Simulation summary

* MnSe2O6 (space group P2_1/c, monoclinic): r2SCANh maximum spin magnetic moment on a single atom 2.905 μB
* Pb2CGe (space group P-6m2, hexagonal): DFT-LDA (remark: doubtful) mean Fermi velocity ⟨vF⟩ 4.767 10⁵ m/s
* AlGaNAs (space group Pmm2, orthorhombic), uniaxially strained by -0.75% along [100]: GGA-PBE DOS near EF (about ±0.2 eV) 0.169 states/eV per atom, mean Fermi velocity ⟨vF⟩ 4.971 10⁵ m/s, E_strain 0.365 meV/atom, uniaxial normal stress (compression negative) -0.669 GPa
* NiPtCoMn (space group Pmmm, orthorhombic): GGA-PBE (remark: doubtful) DOS near EF (about ±0.2 eV) 1.231 states/eV per atom, near-EF spin polarization -8.46 %
* AuCoMg (space group Amm2, orthorhombic), 5 GPa: r²SCAN volume 15.0 Å³/atom
* orthorhombic TaLaO4, shear strain of +1.5% between the [100] and [010] directions: r²SCAN calculated smallest valence-to-conduction band gap at the same k-point 3.938 eV
* moschelite (HgI): rSCAN (remark: doubtful: it includes the strain energy of another functional's geometry) E_f -0.42 eV/atom; vs lab value: formation enthalpy = -28.87 kcal/mol for Hg2I2 (yellow)
* CrTe2 (space group Pa-3), spins ferromagnetic: GGA-PBEsol volume 22.7 Å³/atom
* Re2S3Se, ultrathin sheet: GGA-PBE DOS near EF (about ±0.2 eV) 0.287 states/eV per atom, average in-plane Young's modulus Y2D 99.50 N/m
* In4Ag6AuNi (space group Cm, monoclinic), biaxial ε∥ = +2%, (010) plane: GGA-PBEsol DOS near EF (about ±0.4 eV) 0.358 states/eV per atom, E_strain 5.360 meV/atom, mean in-plane stress (negative in compression) 2.356 GPa
* WSnO5 (space group I4mm, tetragonal): GGA-PBEsol conduction-band effective mass 0.87 m_0
* CoSc3B2C2 (space group Imm2, orthorhombic), biaxial ε∥ = +1%, (010) plane: PET-OMat-S (machine-learned potential) volume 12.1 Å³/atom
* MnFeNi2 (space group Pmmm), -3.6% uniaxial strain along [001]: GGA-PBEsol DOS near EF (about ±0.2 eV) 1.097 states/eV per atom, near-EF spin polarization -9.10 %, maximum spin magnetic moment on a single atom 3.058 μB
* Mo3ZrN4 (space group P-3m1, trigonal): PET-OMAD-S (machine-learned potential) polycrystalline shear modulus in the Voigt-Reuss-Hill approximation 204.6 GPa, E_VRH 504.6 GPa, elastic tensor component C11 504.7 GPa, elastic tensor component C12 186.4 GPa, elastic tensor component C13 200.2 GPa, elastic tensor component C33 680.4 GPa
* ZnHgOsTa (space group P4mm, tetragonal), 8 GPa: GGA-PBE DOS near EF (about ±0.2 eV) 0.496 states/eV per atom, mean Fermi velocity ⟨vF⟩ 4.520 10⁵ m/s
* SnSi (space group P2_1, monoclinic): r²SCAN bulk modulus 54 GPa
* SnSiC2 (space group P3m1): DFT-LDA lowest zone-center optical phonon frequency (negative if imaginary) 180.9 cm⁻¹
* SnGe3Se4 (space group P-1, triclinic): PET-OMat-S (machine-learned potential) (remark: doubtful: it includes the strain energy of another functional's geometry) energy per atom referenced to the Pm atomic arrangement -1.506 meV/atom
* SbInSeTe2 (space group R3m, rhombohedral): PET-OMAD-S (machine-learned potential) (remark: doubtful: it includes the strain energy of another functional's geometry) E_f -0.25 eV/atom
* GaN (space group Fmm2, orthorhombic), 1.5 GPa: HSEsol calculated Eg 1.73 eV; vs lab value: GaN (2H, P63mc) at ambient pressure: band gap = 3.39 eV (300 K)
* H2CdO2 (space group P-3m1): PBE+D3(BJ) volume 10.0 Å³/atom; vs lab value: H2CdO2 (Cm): volume = 9.85 Å³/atom (diffraction)
* Ti4S7Se (space group P3m1): r2SCAN+D3(BJ) volume 19.7 Å³/atom
* Al2InGaO6 (space group P-3m1, trigonal): HSE calculated smallest valence-to-conduction band gap at the same k-point 4.544 eV
* Sb2S3, ultrathin sheet, uniaxially strained by +4.8% along a shortest lattice vector, transverse dimensions unchanged: GGA-PBE valence band maximum below the vacuum level 5.94 eV